DFT results

Within DFT (PBEsol), Cd4Zn2Se2Te3S (P1) (+1% biaxial strain in the (100) plane) is found to have a volume of 29 Å³ per atom.
NiIrSi (P4₂/mmc, #131) was studied in GAM, where its volume equals 14 Å³ per atom.
Within DFT (r2SCAN), 312 MAX phase Ti₃C₂Ge (-1.6% biaxial strain in the (0001) plane) is found to have a volume of 12 Å³ per atom.
Rb₂K₂Cs₄Se₃S (Fmm2, #42) was studied in PET-MAD-S 1.6+D3(BJ) (machine-learned potential), where its volume equals 44 Å³ per atom.
3R-MoTe2 (R3m) (at 3 GPa) was studied in rev-vdW-DF2, where its volume equals 24 Å³ per atom. Experimentally, MoTe2 (P63/mmc) at ambient pressure has a volume of 24.96 Å³/atom (diffraction).
Within optPBE-vdW, GaInO₃ II (+1.6% biaxial strain in the (11-20) plane) is found to have a volume of 12 Å³ per atom. In the lab, unstrained GaInO3 (P63/mmc) shows a volume of 11.42 Å³/atom (diffraction).
AlZr₅ (Cmmm, #65) was studied in DFT (PBEsol), where its volume equals 21 Å³ per atom.
TiZrMgO₅ (Cmc2₁, #36) was studied in r2SCAN+D3(BJ)-ATM, where its volume equals 12 Å³ per atom.
Within DFT (r2SCAN), SrTe2 (C2/c) is found to have a volume of 37 Å³ per atom.
AuNi (P4/nmm, #129) (at 6 GPa) was studied in PET-OMat-S (machine-learned potential), where its volume equals 14 Å³ per atom.
Within DFT (PBEsol), Cd₂Mg₂NaP₃ (R3̄m, #166) is found to have a volume of 22 Å³ per atom.
Within r2SCAN+SOC, In3SeS (P2/m) is found to have a volume of 26 Å³ per atom.
Within PET-MAD-S 1.6 (machine-learned potential), ZnO is found to have a volume of 12 Å³ per atom. Experiment gives ZnO (P63mc) a volume of 11.80 Å³/atom (diffraction).
Co₃Cr (Pm3̄m, #221) was studied in r2SCAN-L, where its volume equals 10 Å³ per atom.
Within rVV10, SnPd₅Se₂ (I4/mmm, #139) (-1.5% biaxial strain in the (001) plane) is found to have a volume of 19 Å³ per atom.
Within HISS, Au₃V₄ (P6/mmm, #191) is found to have a volume of 16 Å³ per atom.